First-principles data

compound	space group	case	experiment	theory	remark	result
monoclinic HfSn₃S₈	#12	(100) in-plane biaxial strain of +0.5%	-	r2SCAN+D3(BJ)	-	average volume per atom 23 A^3/atom
CaBr₂	-	atomically thin sheet	-	DFT (PBE)	-	mean nearest-neighbour distance 2.925 Å; thickness t measured between outermost atomic centres 3.119 Å; unit-cell parameter a 4.285 Å; mean distance between the calcium site and the 6 closest atoms 2.925 Å
trigonal In₂GaAs₃	#156	(0001) in-plane biaxial strain of +1.5%	-	DFT (PBEsol)	-	lowest zone-center optical phonon frequency (negative if imaginary) 38.73 cm^-1
rhombohedral In₆WO₁₂	#148	+4.5% (0001) biaxial strain, out-of-plane dimension fixed	-	DFT (PBEsol)	doubtful	E_strained − E_unstrained 48.03 meV per atom
Cu2BiGaO4	P-3m1	-	-	DFT (PBEsol)	-	average volume per atom 14 A^3/atom
monoclinic In₄S₃Se₃	#10	-	-	PBE+D3(BJ)	-	lowest zone-center optical phonon frequency (negative if imaginary) -103.0 cm^-1
Ba2ZrPbO6	P4/mmm	+1% biaxial strain in the (110) plane	-	DFT (PBE)	-	average electron effective mass 0.29 m_e
tetragonal ZrTi₂N₃	#139	uniaxial strain ∥ [100]: -3%	-	DFT (PBEsol)	-	density of electronic states g(E) within roughly 0.2 eV on either side of the Fermi level 0.369 states/eV per atom; E_strained − E_unstrained 12.97 meV per atom; applied uniaxial stress (σ > 0 for tension) -13.53 GPa
trigonal AuCuSn₂	#162	uniaxial strain ∥ [1-100]: +1.2%	-	DFT (PBEsol)	-	strain averaged over the two transverse directions -0.466 %
orthorhombic Hf₂ZrVO₈	#65	(001) in-plane biaxial strain of -2.4%	-	DFT (PBEsol)	-	density of electronic states g(E) within roughly 0.4 eV on either side of the Fermi level 0.300 states/eV per atom; electron spin polarization in an energy window around E_F 97.19 %; largest single-site spin moment (m_max) 0.973 Bohr magnetons; E_strained − E_unstrained 15.81 meV per atom; average in-plane stress (tensile positive) -8.951 GPa
hexagonal Lu₃Ni₁₁B₄	#191	-	-	DFT (PBE)	-	average volume per atom 12 A^3/atom
monoclinic Pb₄SSe₂Te	#6	-	-	rev-vdW-DF2	-	ΔE_f -0.5 eV atom⁻¹
monoclinic InGa₃Al₄N₈	#8	-	-	PET-OMAD-S (machine-learned potential)	-	average volume per atom 11 A^3/atom
tetragonal BaTiO3	P4mm	-	highest zone-centre phonon 515 cm⁻¹ (single crystal, Raman)	DFT-LDA	without LO-TO splitting	highest optical phonon frequency at Γ 506 cm^-1
InN	-	-	C12 104 GPa (wurtzite, 300 K); InN (P63mc): C11 225 GPa (film, grazing-incidence inelastic x-ray scattering), C13 108 GPa (film, grazing-incidence inelastic x-ray scattering), C33 265 GPa (film, grazing-incidence inelastic x-ray scattering)	DFT (PBE)	-	VRH shear modulus G 52.97 GPa; VRH Young's modulus 138.7 GPa; elastic modulus C11 199.3 GPa; elastic modulus C12 93.05 GPa; elastic modulus C13 75.29 GPa; elastic modulus C33 206.4 GPa
rhombohedral PbSnSe₂	#166	-	-	LAK	-	lowest zone-center optical phonon frequency (negative if imaginary) -80.85 cm^-1